{"formula": "silicon dioxide (SiO2)", "sg": "I-42d", "xc": "PBE0", "calculated least direct gap [eV]": 8.30, "density [g/cm³]": 1.81, "energy above competing phases [meV/atom]": 33, "measured": "SiO2 (P42/mnm): optical gap 8.75 eV (single crystal, 290 K, optical absorption threshold); SiO2 (amorphous, fused quartz): density 2200 kg/m³ (298 K)"}
{"formula": "Lu3RhO6", "sg": "P2_1/c", "xc": "HSE06", "calculated least direct gap [eV]": 3.87, "calculated band gap with spin-orbit coupling [eV]": 3.72}
{"formula": "Na2TeI6", "sg": "P2_1/c", "xc": "HSE06", "calculated least direct gap [eV]": 2.49, "calculated band gap with spin-orbit coupling [eV]": 1.94}
{"formula": "NiAl2ZrN4", "sg": "C2/m", "xc": "r2SCAN", "calculated least direct gap [eV]": 0.63}
{"formula": "Mg2HgO3", "sg": "P-3m1", "xc": "r²SCAN+rVV10", "calculated least direct gap [eV]": 2.12}
{"formula": "AuIrO2", "sg": "R-3m", "xc": "HSE06", "calculated least direct gap [eV]": 2.87}
{"formula": "Fe2GeO5", "sg": "C2/c", "xc": "HSE06", "calculated least direct gap [eV]": 3.66, "calculated band gap with spin-orbit coupling [eV]": 3.53}
{"formula": "NaZnAs", "sg": "Pnma", "xc": "r2SCAN", "calculated least direct gap [eV]": 0.87}
{"formula": "CuSbTeS", "sg": "Pnma", "xc": "vdW-DF3-opt2", "calculated least direct gap [eV]": 0.78}
{"formula": "AgAuF2", "sg": "C2/m", "xc": "r²SCAN+rVV10", "calculated least direct gap [eV]": 1.89}
{"formula": "Mg3InN3", "sg": "P4_2/nmc", "xc": "r2SCAN", "calculated least direct gap [eV]": 1.24}
{"formula": "BeSi2O5", "sg": "Pmmn", "xc": "HSE06", "calculated least direct gap [eV]": 7.61, "density [g/cm³]": 3.77, "energy above competing phases [meV/atom]": 309}
{"formula": "NaBiO2", "sg": "Cc", "xc": "HSE06", "calculated least direct gap [eV]": 2.21}
{"formula": "PbFe2TeO6", "sg": "Cmc21", "xc": "r²SCAN+U", "calculated least direct gap [eV]": 2.51}
{"formula": "Cr2GeO5", "sg": "Cmcm", "xc": "r²SCAN+U", "calculated least direct gap [eV]": 2.19}
{"formula": "LiWSbO6", "sg": "Pbcn", "xc": "r2SCAN", "calculated least direct gap [eV]": 3.27}
{"formula": "indium orthovanadate (InVO4)", "sg": "Pnc2", "xc": "HSE06", "calculated least direct gap [eV]": 3.82}
{"formula": "bismuth triselenide (Bi2Se3)", "sg": "Fddd", "xc": "r²SCAN+D4", "calculated least direct gap [eV]": 0.84, "measured": "Bi2Se3 (tetradymite, R-3m): band gap 0.27 eV (298 K)"}
{"formula": "BOF", "sg": "Pnma", "xc": "HSE06", "calculated least direct gap [eV]": 8.91}
{"formula": "CoFe3V2O10", "sg": "P2_1/c", "xc": "r²SCAN+U", "calculated least direct gap [eV]": 1.36}
{"formula": "ordered Mg0.25Zn0.75S", "sg": "C2", "xc": "HSE06", "calculated least direct gap [eV]": 3.02, "measured": "Mg0.25Zn0.75S (alloy, P63mc): band gap 3.95 eV (film, 300 K, optical transmission)"}
{"formula": "LuRhO3 perovskite", "xc": "HSE06", "calculated least direct gap [eV]": 2.76, "calculated band gap with spin-orbit coupling [eV]": 2.71, "measured": "band gap 2.2 eV (perovskite, approximate value)"}
{"formula": "chalcopyrite ZnSnP2", "sg": "I-42d", "xc": "r²SCAN+rVV10", "calculated least direct gap [eV]": 1.28, "measured": "band gap 1.66 eV (chalcopyrite, at Γ)"}
{"formula": "TiTaO3", "sg": "P-62m", "xc": "r²SCAN+U", "calculated least direct gap [eV]": 1.10}
{"formula": "Ga2TaSe5", "sg": "Pc", "xc": "r²SCAN+rVV10", "calculated least direct gap [eV]": 0.31}
{"formula": "Ba2AuAs", "sg": "Fm-3m", "xc": "HSE06", "calculated least direct gap [eV]": 1.24}
{"formula": "AsTeCl", "sg": "P6_3mc", "xc": "HSE06", "calculated least direct gap [eV]": 1.80}
{"formula": "Sr2MnO3", "sg": "Pmn2_1", "xc": "HSE06", "calculated least direct gap [eV]": 2.51}
{"formula": "MgB2C4", "sg": "C2/c", "xc": "HSE06", "calculated least direct gap [eV]": 0.38}
{"formula": "Li22Mg5Mn4N18", "sg": "P1", "xc": "r²SCANh", "calculated least direct gap [eV]": 0.84, "density [g/cm³]": 2.57, "energy above competing phases [meV/atom]": 60}
{"formula": "MnZrSe3", "sg": "P21/m", "xc": "r²SCAN+rVV10", "calculated least direct gap [eV]": 0.14}
{"formula": "CuCd2AuS4", "sg": "Cmmm", "xc": "r²SCANh", "calculated least direct gap [eV]": 0.98, "density [g/cm³]": 6.60, "energy above competing phases [meV/atom]": 105}